Computed values

HSE06 predicts that strontium aluminum tantalate in R-3m has a volume of 12 Å³/atom.
r2SCAN+U gives Cu3 O4 Pd1 in Cmmm a volume of 11 Å³/atom.
r2SCAN gives C1 N1 Sc1 Ta1 in R3m a volume of 11 Å³/atom.
r2SCAN+rVV10 gives Ta1 Te6 Tl1 W2 in P-62m a volume of 30 Å³/atom.
r2SCAN gives P2 Ti1 W1 in P-6m2 a volume of 15 Å³/atom.
HSE06 predicts that gadolinium tungstate in P213 has a volume of 23 Å³/atom.
r2SCAN predicts that strontium hafnium oxide in R-3c has a volume of 14 Å³/atom.
r2SCAN+rVV10 gives Ge1 Se1 Sn1 Te1 in R3m a volume of 28 Å³/atom.
r2SCAN+U predicts that Ag1 Cu1 O2 in P2/m has a volume of 13 Å³/atom. In the lab, Ag1 Cu1 O2 (R-3m) shows a volume of 12.39 Å³/atom (diffraction).
r2SCAN predicts that Fe1 Ga1 in P4/mmm has a volume of 13 Å³/atom. Experiment gives Fe1 Ga1 (R-3m) a volume of 13.33 Å³/atom (diffraction).
r2SCAN gives S1 Zr2 in P63/mmc a volume of 20 Å³/atom.
r2SCAN predicts that HfIr3B4 in P63/m has a volume of 11 Å³/atom. When it is measured, the volume is 10.75 Å³/atom (diffraction).